Lattice constant c: calculated and measured

BaMnO3 (P63cm): lab: 4.808 Å (diffraction) | calculated: PBEsol 4.892 Å
defect chalcopyrite HgIn2Te4: lab: 12.37 Å (defect chalcopyrite (uncertain), 298 K); 12.3 Å; 12.447 Å (tetragonal, chalcopyrite type); 12.35 Å (tetragonal, chalcopyrite type) | calculated: r2SCAN 12.57 Å; HSEsol 12.36 Å; PBE 12.69 Å; LDA 12.26 Å; HSE06 12.53 Å
Pr2Ni2Cd (P4/mbm): lab: 3.809 Å (single crystal, single-crystal X-ray diffraction) | calculated: PBE 3.903 Å
Li6TeO6 (R-3): lab: 6.956 Å (diffraction); 6.964 Å (diffraction) | calculated: PBE 7.226 Å; r2SCAN 5.063 Å